Computed values

With mBEEF, we obtain for MnS2 in P-3m1 (remark: doubtful: it includes the strain energy of another functional's geometry) a formation enthalpy of -0.67 eV atom⁻¹. Measurements on MnS2 (Pa-3) find a formation enthalpy of -53.5 kcal/mol (298 K).
Calculations on B1 zirconium nitride with r2SCAN meta-GGA yield a cell volume per atom of 12.1 Å3/atom. Experimentally, ZrN (Fm-3m) has a volume of 11.99 Å³/atom (diffraction).
Calculations on rhombohedral Ta3Ti3Ge2 in #155 (m/n superlattice, m = 1, n = 1) with PET-MAD-S 1.6 (machine-learned potential) yield a cell volume per atom of 16.3 Å3/atom.
With HSE06 hybrid DFT, we obtain for wurtzite-derived Zn2SbN3 in Cmc21 a cell volume per atom of 13.0 Å3/atom.